Calculated properties

When the point defect Mn_{Pt} in PtGe2 (Pnnm, No. 58) (1 in 8) is calculated with PBEsol, the a-axis lattice constant is 5.805 angstrom, the lattice parameter b is 6.179 angstrom, the c lattice constant is 2.884 angstrom, the mean dopant–neighbour distance over the 6 closest atoms is 2.455 angstrom and the atomic volume change ΔΩ/Ω_0 is -1.194 %.

We ran r2SCAN on Ru4FeIr4 (I4/mmm) and found that its a-axis lattice constant is 8.066 angstrom, its c lattice constant is 3.792 angstrom, its calculated density is 16.54 g/cm3, its mean nearest-neighbor separation is 2.647 angstrom and its minimum atomic pair distance r_min is 2.613 angstrom.

We ran r2SCAN on the point defect Zn_{Ge} in Fe3Ge (Pm-3m, No. 221) (25% Zn) and found that its a-axis lattice constant is 3.647 angstrom, its mean dopant–neighbour distance over the 12 closest atoms is 2.569 angstrom and its atomic volume change ΔΩ/Ω_0 is -1.527 %.

We ran r2SCAN on InAl3B4As8 (Cm, No. 8) and found that its a-axis lattice constant is 6.462 angstrom, its lattice parameter b is 3.731 angstrom and its c lattice constant is 25.12 angstrom.

When Sc2GeSe4 (R3m) is calculated with r2SCAN+rVV10, the a-axis lattice constant is 3.809 angstrom and the c lattice constant is 40.72 angstrom.

When Ta substituting for Ti in TiNi2Sn (Fm-3m) (1 in 8) is calculated with r2SCAN, the a-axis lattice constant is 6.077 angstrom, the mean dopant–neighbour distance over the 8 closest atoms is 2.612 angstrom and the atomic volume change ΔΩ/Ω_0 is 0.493 %.

We ran r2SCAN on Hf3Ru4In (C2/m, No. 12) and found that its a-axis lattice constant is 7.898 angstrom, its lattice parameter b is 4.559 angstrom, its c lattice constant is 7.852 angstrom, its calculated density is 13.14 g/cm3, its mean nearest-neighbor separation is 2.746 angstrom and its avg. distance from Hf to its 8 NNs is 2.779 angstrom.

When Sn2GeSi2 (P1) is calculated with r2SCAN, the a-axis lattice constant is 4.203 angstrom, the lattice parameter b is 5.946 angstrom and the c lattice constant is 11.02 angstrom.

When CsO3Cl (R3m, No. 160) is calculated with r2SCAN, the a-axis lattice constant is 6.415 angstrom and the c lattice constant is 8.177 angstrom. When it is measured, a = 6.424, c = 8.254 Å (298 K, X-ray diffraction).

We ran r2SCAN on the point defect Al_{Sn} (site 1 of 2) in Mn2FeSn3 (Cmmm, No. 65) (1 in 18) and found that its a-axis lattice constant is 5.481 angstrom, its lattice parameter b is 9.247 angstrom, its c lattice constant is 4.561 angstrom, its mean dopant–neighbour distance over the 6 closest atoms is 2.650 angstrom and its atomic volume change ΔΩ/Ω_0 is -1.017 %.

When the point defect Hg_{Ga} (5-fold site) in Y3Au7Ga4 (P-1, No. 2) (1 in 8) is calculated with r2SCAN, the a-axis lattice constant is 4.338 angstrom, the lattice parameter b is 8.488 angstrom, the c lattice constant is 8.541 angstrom, the mean dopant–neighbour distance over the 5 closest atoms is 2.794 angstrom and the atomic volume change ΔΩ/Ω_0 is 1.532 %.

When the point defect Ti_{Sc} in ScCuZnAl (F-43m, No. 216) (1 in 8) is calculated with PBEsol, the a-axis lattice constant is 6.195 angstrom, the mean dopant–neighbour distance over the 8 closest atoms is 2.622 angstrom and the atomic volume change ΔΩ/Ω_0 is -0.967 %.

When Sc substituting for Y in Y3Ni2AuIn3 (P31m) (1 in 9) is calculated with r2SCAN, the a-axis lattice constant is 7.547 angstrom, the c lattice constant is 3.805 angstrom, the mean dopant–neighbour distance over the 11 closest atoms is 3.067 angstrom and the atomic volume change ΔΩ/Ω_0 is -1.278 %.

When the point defect Mn_{Ru} in SrRu2SiP (I4mm, No. 107) (1 in 10) is calculated with PBEsol, the a-axis lattice constant is 4.108 angstrom, the c lattice constant is 10.20 angstrom, the mean dopant–neighbour distance over the 4 closest atoms is 2.308 angstrom and the atomic volume change ΔΩ/Ω_0 is -0.431 %.

When the point defect Co_{Cu} (next to 3 Au, 5 In and 6 Ni) in Ni5AuCu2In4 (P3m1, No. 156) (1 in 6) is calculated with r2SCAN, the a-axis lattice constant is 4.271 angstrom, the c lattice constant is 11.07 angstrom, the mean dopant–neighbour distance over the 14 closest atoms is 2.853 angstrom and the atomic volume change ΔΩ/Ω_0 is -0.100 %.

When the point defect N_{C} in RbAgC2 (P4/mmm, No. 123) (1 in 16) is calculated with r2SCAN, the a-axis lattice constant is 4.480 angstrom, the c lattice constant is 5.276 angstrom, the mean separation between the doped site and its nearest neighbour (NN) is 1.181 angstrom and the atomic volume change ΔΩ/Ω_0 is -1.088 %.

When CuS (F-43m, No. 216) is calculated with PBEsol, the a-axis lattice constant is 5.129 angstrom, the calculated density is 4.707 g/cm3, the mean nearest-neighbor separation is 2.221 angstrom and the avg. distance from Cu to its 4 NNs is 2.221 angstrom. In experiments on CuS (hexagonal, P63/mmc), the density is 4.6 g/cm³ (298 K). In experiments on CuS (zincblende, F-43m), a = 5.387 Å (film, electron diffraction).

When the point defect Cl_{S} (site 3 of 3) in a sheet of ordered ZrS1.75Se0.25 (1 in 21) is calculated with r2SCAN, the a-axis lattice constant is 7.396 angstrom, the out-of-plane distance between the outermost atoms is 3.156 angstrom, the mean dopant–neighbour distance over the 3 closest atoms is 2.727 angstrom and the areal strain based on area per atom is -0.471 %.

We ran HSE06 on Cs3KAg2Sb2 (Pm, No. 6) and found that its a-axis lattice constant is 6.899 angstrom, its lattice parameter b is 6.720 angstrom, its c lattice constant is 7.421 angstrom, its calculated density is 4.513 g/cm3, its mean nearest-neighbor separation is 3.273 angstrom and its angle between the a and c axes of the conventional cell is 106.4 deg.

When Ca2HfTaN4 (P2/m) is calculated with r2SCAN, the a-axis lattice constant is 5.576 angstrom, the lattice parameter b is 3.217 angstrom and the c lattice constant is 5.855 angstrom.

When Mg2Pd2In3 (C2/m) is calculated with r2SCAN, the a-axis lattice constant is 9.721 angstrom, the lattice parameter b is 4.354 angstrom, the c lattice constant is 7.111 angstrom, the calculated density is 7.082 g/cm3, the mean nearest-neighbor separation is 2.732 angstrom and the angle between the a and c axes of the conventional cell is 109.3 deg.

When the point defect Ru_{Fe} in Fe4Co5 (I4/mmm, No. 139) (1 in 12) is calculated with r2SCAN, the a-axis lattice constant is 8.541 angstrom, the c lattice constant is 2.838 angstrom, the mean dopant–neighbour distance over the 8 closest atoms is 2.495 angstrom and the atomic volume change ΔΩ/Ω_0 is 1.119 %.

When MgAl2Se4 (P-42m, No. 111) is calculated with HSE06, the a-axis lattice constant is 5.460 angstrom and the c lattice constant is 5.956 angstrom.

When Ti6Ta2Mo (P-3) is calculated with r2SCAN, the a-axis lattice constant is 7.936 angstrom, the c lattice constant is 2.827 angstrom, the calculated density is 8.023 g/cm3, the mean nearest-neighbor separation is 2.681 angstrom and the minimum atomic pair distance r_min is 2.664 angstrom.